| crystal | symmetry | case | method | remark | result | measured |
|---|---|---|---|---|---|---|
| cubic Hg<sub>4</sub>Ni | Im-3m, No. 229 | at 6 GPa | LDA | doubtful | N(E) within ~0.2 eV of E<sub>F</sub> 0.293 states/eV per atom | - |
| monoclinic Hf<sub>2</sub>NbO<sub>8</sub>Ti | P2, No. 3 | +0.75% uniaxial strain along [010] | vdW-DF-cx | doubtful: the average over energy may be far from the value at the Fermi level itself, and can even change the other way | N(E) within ~0.4 eV of E<sub>F</sub> 0.330 states/eV per atom; spin polarisation in the vicinity of the Fermi level 50.75 % | - |
| Ca3PSb | Pmm2 | -2.25% biaxial strain in the (010) plane, other dimensions held | GGA-PBEsol | - | mean nearest-neighbour (NN) spacing 2.865 angstrom; d<sub>min</sub>(P–first shell) 2.807 angstrom; maximum first-shell P–neighbour separation r<sub>max</sub> 2.843 angstrom | - |
| monoclinic Cu<sub>3</sub>Mn<sub>2</sub> | C2/m, No. 12 | +3% biaxial strain in the (001) plane, other dimensions held | MACE-MPA-0 (machine-learned potential) | - | energy relative to the unstrained structure 16.54 meV atom⁻¹; average in-plane normal stress (+ tensile, − compressive) 6.346 GPa | - |
| rhombohedral AlInO<sub>3</sub> | R3c, No. 161 | +3% biaxial strain in the (0001) plane | SevenNet-l3i5 (machine-learned potential) | - | average volume per atom 11.0 A^3/atom | - |
| rocksalt OZn | Fm-3m, No. 225 | - | HSE | - | calculated direct gap E<sub>g</sub>,dir 3.919 eV | OZn (P63mc): band gap = 3.2 eV (bulk) |
| cubic Al<sub>4</sub>Ni<sub>3</sub>Rh | Im-3m, No. 229 | - | r²SCAN | - | average volume per atom 12.2 A^3/atom | - |
| wurtzite MnN | - | +1% biaxial strain in the (0001) plane | CHGNet 0.3.0 (machine-learned potential) | - | energy relative to the unstrained structure 0.239 meV atom⁻¹; average in-plane normal stress (+ tensile, − compressive) 0.201 GPa | - |
| monoclinic ordered Hf<sub>0.25</sub>Zr<sub>0.5</sub>Ti<sub>0.25</sub>O<sub>2</sub> | Pm, No. 6 | -0.5% uniaxial strain along [001] | GGA-PBEsol | - | calculated direct gap E<sub>g</sub>,dir 3.585 eV | - |
| orthorhombic NO<sub>2</sub>YZr | Pmma, No. 51 | - | rSCAN | doubtful: it includes the strain energy of another functional's geometry | ΔE<sub>f</sub> -2.77 eV atom⁻¹ | - |
| rhombohedral FeHf<sub>2</sub>Pt<sub>3</sub> | R-3m, No. 166 | - | LDA | doubtful: it includes the strain energy of another functional's geometry | ΔE<sub>f</sub> -0.72 eV atom⁻¹ | - |
| monoclinic GaIn<sub>5</sub>P<sub>6</sub> | Cm, No. 8 | - | GGA-PBE | - | ρ<sub>calc</sub> 4.512 g/cc; mean nearest-neighbour (NN) spacing 2.498 angstrom; unit cell dimension a 7.203 angstrom; unit-cell edge length b 12.48 angstrom; c 7.202 angstrom; conventional-cell β 109.4 deg | - |
| M'-O<sub>4</sub>TaY | - | - | HSE06@PBE | - | calculated direct gap E<sub>g</sub>,dir 6.334 eV | O4TaY (C2/c): band gap = 5.0 eV (transmittance) |
| monoclinic ordered Ta<sub>0.5</sub>Nb<sub>0.5</sub>P<sub>2</sub> | Cm, No. 8 | +3.6% uniaxial strain along [100] | AM05 | - | energy relative to the unstrained structure 20.71 meV atom⁻¹; applied uniaxial stress (σ > 0 for tension) 11.66 GPa | - |
| trigonal AlGa<sub>2</sub>In<sub>3</sub>N<sub>6</sub> | P3m1, No. 156 | - | GFN1-xTB (tight binding) | - | average volume per atom 15.0 A^3/atom | - |
| LiMnSeTe | Cm | +3% uniaxial strain along [100] | GGA-PBEsol | - | unit cell dimension a 7.998 angstrom; unit-cell edge length b 3.291 angstrom; c 8.088 angstrom; ρ<sub>calc</sub> 4.596 g/cc; mean nearest-neighbour (NN) spacing 2.513 angstrom; d<sub>min</sub>(Se–first shell) 2.446 angstrom | - |
| ilmenite BiNaO<sub>3</sub> | R-3, No. 148 | +3.6% shear strain between [11-20] and [1-100] | LDA | - | calculated direct gap E<sub>g</sub>,dir 1.224 eV | - |
| Cs2AgSbI6 | P4/mmm | - | PET-OMAD-S (machine-learned potential) | - | c<sub>44</sub> 5.83 GPa; Poisson's ratio (Hill) 0.300; longitudinal sound velocity v<sub>l</sub> (polycrystalline) 2.518 km s⁻¹; polycrystalline transverse sound velocity 1.345 km s⁻¹; Debye temperature derived from elastic moduli 128.5 K | - |
| orthorhombic HfP<sub>2</sub>S<sub>6</sub> | Fdd2, No. 43 | -1% biaxial strain in the (001) plane | HSE06@PBE | - | calculated bandgap energy 3.44 eV | - |
| monoclinic GeO<sub>6</sub>SiTi | P2, No. 3 | -3% biaxial strain in the (001) plane | MACE-MPA-0 (machine-learned potential) | - | average volume per atom 16.5 A^3/atom | - |
| trigonal ordered Ge<sub>0.25</sub>Si<sub>0.75</sub>O<sub>2</sub> | P312, No. 149 | P312 order with 50% unlike pairs | r²SCAN | - | ΔE<sub>f</sub> -2.68 eV atom⁻¹ | - |
| rutile-type F<sub>2</sub>Mn | - | +3.6% biaxial strain in the (001) plane, other dimensions held | PW91 | not the ground state | lowest zone-center optical phonon frequency (negative if imaginary) 49.09 cm-1 | - |
| trigonal As<sub>5</sub>In<sub>6</sub>P | P3m1, No. 156 | +1.2% biaxial strain in the (0001) plane | r²SCAN | - | energy relative to the unstrained structure 3.074 meV atom⁻¹; average in-plane normal stress (+ tensile, − compressive) 1.411 GPa | - |
| orthorhombic CaCuOS | Pmmm, No. 47 | - | GGA-PBEsol | - | average volume per atom 16.0 A^3/atom | - |